{"compound": "monoclinic MgBePb4S6", "space_group": "Cm, no. 8", "method": "PET-MAD-S 1.6 (machine-learned potential)", "volume [Å3/atom]": 26.1}
{"compound": "monoclinic Sc2AlGaN4", "space_group": "Pm, no. 6", "system": "P = 20 GPa", "method": "r²SCAN", "effective mass of electrons [m_0]": 0.61}
{"compound": "MgMnIr2", "space_group": "R-3m", "method": "HSE12s", "volume [Å3/atom]": 14.4}
{"compound": "trigonal In4Ga2P3As3", "space_group": "P3m1, no. 156", "method": "GAM", "volume [Å3/atom]": 26.6}
{"compound": "η-AuSn4", "space_group": "Ccce, no. 68", "method": "r²SCAN", "volume [Å3/atom]": 25.5, "measured": "AuSn4 (Aea2): volume 24.84 Å³/atom (diffraction)"}
{"compound": "orthorhombic Fe2BC3", "space_group": "Fmm2, no. 42", "method": "r²SCAN", "remark": "doubtful", "volume [Å3/atom]": 8.0}
{"compound": "monoclinic ordered ZrS1.5Se0.5", "space_group": "Cm, no. 8", "method": "rVV10", "lowest optical-branch frequency at the BZ center (negative for an imaginary mode) [cm⁻¹]": 58.17}
{"compound": "trigonal SrFeCr2O8", "space_group": "P-3m1, no. 164", "system": "uniaxially strained by +1% along [11-20]", "method": "PBEsol", "total magnetic moment per atom [Bohr magnetons per atom]": 0.33}